DFT results

tetragonal AgPdF<sub>3</sub> (I4/mcm) | HSE | calculated band gap: 3.02 eV
tetragonal CuGaI<sub>4</sub> (I-4) | HSE | calculated band gap: 2.76 eV
monoclinic RbAgHfTe<sub>3</sub> (P2<sub>1</sub>/m) | HSE | calculated band gap: 0.75 eV
hexagonal potassium iodide (KI) (P6<sub>3</sub>/mmc) | r2SCAN+rVV10 | calculated band gap: 4.22 eV; vs experiment: KI (Fm-3m): band gap = 6.3 eV
β-sodium thiophosphate | HSE | calculated band gap: 3.46 eV; vs experiment: Na3PS4 (P-421c): band gap = 4.05 eV (powder, UV-vis diffuse reflectance)
hexagonal LiRaF<sub>3</sub> (P6<sub>3</sub>/mmc) | r2SCAN0 | calculated band gap: 10.88 eV
monoclinic LiBi<sub>2</sub>SbO<sub>6</sub> (P2<sub>1</sub>/c) | HSE | calculated band gap: 4.25 eV
Tl2SiTe3 (P-1) | HSE | calculated band gap: 1.14 eV